Formula & Space group & Case & Theory & Remark & Result & experiment \\
\hline
YSc$_2$In$_3$N$_6$ & P$\bar{3}$m1 & - & PBEsol & - & Debye temperature from elastic constants 589.2 K & - \\
RhAl3 & Cmcm & - & r2SCAN & - & heat of formation -0.68 eV per atom & - \\
MgZnSn & F-43m & - & r2SCAN & - & volume per atom 21.6 Å3/atom & - \\
HfZrGeP & R3m & - & HISS & - & DOS near E$_F$ (about ±0.2 eV) 0.503 states/eV per atom; average Fermi velocity 3.945 10⁵ m/s & - \\
HfAgCu & I4mm & - & HSE06 & without LO-TO splitting & highest phonon wavenumber at q = 0 (without LO–TO splitting) 175 cm-1 & - \\
LaHfNi & P4/nmm & - & PBEsol & - & resistivity ρ at 300 K 24.8 uOhm cm & - \\
Mg2LuAs2 & P-3m1 & - & r2SCAN & - & K$_0$ 73 GPa & - \\
common salt (NaCl) & - & ε$_{biax}$ = +0.8% in the (110) plane & PBEsol & - & volume per atom 22.3 Å3/atom & unstrained NaCl (Fm-3m): volume = 22.43 Å³/atom (298 K, diffraction) \\
BeCd$_3$S$_4$ & P$\bar{4}$3m & ε$_{biax}$ = -0.5% in the (001) plane & r2SCAN & - & calculated lowest direct bandgap 2.201 eV & - \\
LaRh2PtB & P4/mmm & - & r2SCAN & - & calculated VBM–CBM gap 0.00 eV & - \\
CdHg$_3$S$_4$ & R3m & at p = 0.5 GPa & HSE06 & - & calculated VBM–CBM gap 0.72 eV & - \\
RbKAuAs & P21/m & -2.25% biaxial strain in the (010) plane, other dimensions held & SG4 & - & calculated lowest direct bandgap 0.882 eV & - \\